Calculations on TiBaN2 [P4/nmm, #129] with LDA (remark: doubtful) yield an electron effective mass of 0.20 m_e.
Calculations on YZn3As3 [P63/mmc] (on the lattice of YZn3P3) with HSE06 yield a ⟨d<sub>NN</sub>⟩ of 2.461 Å and an average As-site bond length (first coordination sphere) of 2.413 Å.
Calculations on InAl3N2As2 [P3m1] with r2SCAN yield a D(E) averaged from about 0.2 eV below to about 0.2 eV above E<sub>F</sub> of 0.053 states/eV per atom.
With PET-OMAD-S+D3(BJ) (machine-learned potential), we obtain for Hf<sub>2</sub>GeN<sub>4</sub> [I-42d] (ε_[001] = -2.4%, uniaxial) a mean atomic volume of 12.1 Å³/atom.
In experiments on unstrained GaTe (C2/m), the band gap is 1.69 eV (298 K). Calculations on monoclinic gallium telluride [C2/m] (ε_[010] = +1.5%, uniaxial) with HSE06+D3(BJ) yield a calculated minimum vertical band gap of 1.544 eV.
Calculations on Ti<sub>2</sub>W<sub>2</sub>S<sub>7</sub>Se [P3m1] (+3% biaxial (0001) strain at constant perpendicular cell length) with optB86b-vdW yield a D(E) averaged from about 0.4 eV below to about 0.4 eV above E<sub>F</sub> of 0.325 states/eV per atom.
Calculations on indium(I) sulfide (In<sub>2</sub>S) [P-3m1] with HSE12s yield a calculated bandgap of 0.00 eV.
With r2SCAN+rVV10, we obtain for Co<sub>2</sub>LaSiAs [I4mm] a net magnetization of 0.33 Bohr magnetons per atom.
Calculations on Al5P2As2Bi [R3m] with r2SCAN-L yield a D(E) averaged from about 0.2 eV below to about 0.2 eV above E<sub>F</sub> of 0.049 states/eV per atom.
With HSE06, we obtain for CuNiSr<sub>2</sub>P<sub>2</sub> [P-6m2] a mean atomic volume of 20.3 Å³/atom.
With SevenNet-0 (machine-learned potential), we obtain for NiNbTi [I4mm] a mean atomic volume of 15.0 Å³/atom.
Calculations on ZrTeHBr [R3m] (on the lattice of ZrTeHI) with r2SCAN+D3(BJ) yield a ⟨d<sub>NN</sub>⟩ of 2.530 Å and a ⟨d⟩ from the Br site to its 6 NNs of 2.859 Å.
Experiment gives unstrained MoTe2 (P63/mmc) a thermal conductivity of 2.5 W/(m K) (single crystal, along c, 300 K, TDTR). With r2SCAN+rVV10, we obtain for hexagonal molybdenum ditelluride (ε_[0001] = +2%, uniaxial) (remark: doubtful) a lattice thermal conductivity κ<sub>L</sub> along c at 300 K of 1.517 W/mK.
With r2SCAN, we obtain for Al<sub>4</sub>AsTe<sub>3</sub> [I4/mmm] a frequency of the lowest Γ-point optical mode (negative values denote imaginary frequencies) of -85.21 1/cm.
With optB88-vdW, we obtain for SnPt<sub>2</sub>Rh [P4/mmm] (ε_[110] = +2.4%, uniaxial) a D(E) averaged from about 0.2 eV below to about 0.2 eV above E<sub>F</sub> of 0.666 states/eV per atom and a ⟨v<sub>F</sub>⟩ of 2.852 10⁵ m/s.
With r2SCAN, we obtain for AlGa<sub>3</sub>PAs<sub>3</sub> [Pmm2] (ε_[010] = -0.75%, uniaxial) a frequency of the lowest Γ-point optical mode (negative values denote imaginary frequencies) of 72.84 1/cm, an average high-frequency dielectric constant of 10.09 and a directionally averaged long-wavelength refractive index of 3.176.
Calculations on HgCaF<sub>4</sub> [P4/mmm] with PBEsol yield a shear modulus (VRH average) of 27.35 GPa, a Young's modulus (Voigt–Reuss–Hill average) of 74.83 GPa, a C<sub>11</sub> of 131.4 GPa, a C<sub>12</sub> of 84.67 GPa and a C<sub>13</sub> of 64.87 GPa.
Calculations on SeICl [P1] with HSE06+D3 yield a calculated minimum vertical band gap of 2.055 eV.
With PBEsol, we obtain for Al<sub>2</sub>W [Cmcm] a D(E) averaged from about 0.2 eV below to about 0.2 eV above E<sub>F</sub> of 0.268 states/eV per atom.
Experiment gives unstrained WO3 (phase not stated) a band gap of 2.8 eV (indirect, approximate). With r2SCAN+rVV10, we obtain for WO3 [P-421m] (-1.5% biaxial strain in the (100) plane) (remark: doubtful: the cells may differ in a second way, such as a distortion that only some of them made, so their differences needn't come from the stated change) a calculated bandgap of 1.98 eV.
Calculations on Hg<sub>3</sub>AgMg<sub>2</sub> [R-3m] with r2SCAN yield a mean atomic volume of 21.8 Å³/atom.
With PBEsol, we obtain for RhMoHfTa [P4mm] a bulk resistivity × MFP, basal plane of 15.13 10⁻¹⁶ Ω m², a ρ<sub>0λ</sub> along c of 38.09 10⁻¹⁶ Ω m², a Poisson's ratio (Hill) of 0.345, a longitudinal sound speed in the polycrystalline material of 4.744 km/s, a polycrystalline shear wave velocity of 2.310 km/s and a θ<sub>D</sub> from elastic constants of 303.0 K.
Calculations on ordered SnSe<sub>0.75</sub>Te<sub>0.25</sub> [R-3m] (-0.75% isotropic strain within the (0001) plane) with HISS yield a mean atomic volume of 28.0 Å³/atom.
Calculations on La2CuZn [Pmm2] with HSE06 yield a D(E) averaged from about 0.2 eV below to about 0.2 eV above E<sub>F</sub> of 0.551 states/eV per atom and a ⟨v<sub>F</sub>⟩ of 4.360 10⁵ m/s.
Calculations on AlIn<sub>3</sub>As<sub>2</sub>Sb<sub>2</sub> [Cmm2] (ε_[010] = -0.5%, uniaxial) with SevenNet-l3i5 (machine-learned potential) yield a frequency of the lowest Γ-point optical mode (negative values denote imaginary frequencies) of 41.33 1/cm.
Calculations on In<sub>3</sub>ScO<sub>6</sub> [Pmn2<sub>1</sub>] with PBEsol yield an electron effective mass of 0.21 m_e.
With PBEsol, we obtain for B<sub>3</sub>P<sub>2</sub>Sb [Imm2] (at a pressure of 6 GPa) a calculated minimum vertical band gap of 0.631 eV.
Calculations on In<sub>3</sub>AlP<sub>3</sub>Bi [R3m] with PET-OMAD-S (machine-learned potential) yield an incompressibility of 57 GPa.
With r2SCAN, we obtain for SnAuNi [I4/mmm] (ε_[100] = +1.5%, uniaxial) a mean atomic volume of 17.4 Å³/atom.
Calculations on In<sub>2</sub>Ni<sub>4</sub>Ir<sub>2</sub>BC [I4/mmm] with PBEsol yield a formation enthalpy of -0.10 eV per atom.
Calculations on inverse perovskite InTi<sub>3</sub>N (+2% biaxial (001) strain at constant perpendicular cell length) with vdW-DF3-opt1 yield a frequency of the lowest Γ-point optical mode (negative values denote imaginary frequencies) of 159.4 1/cm.
Calculations on InNaCs<sub>2</sub>H<sub>6</sub> [Fm-3m] (at a pressure of 3 GPa) with r2SCAN yield a calculated bandgap of 1.94 eV.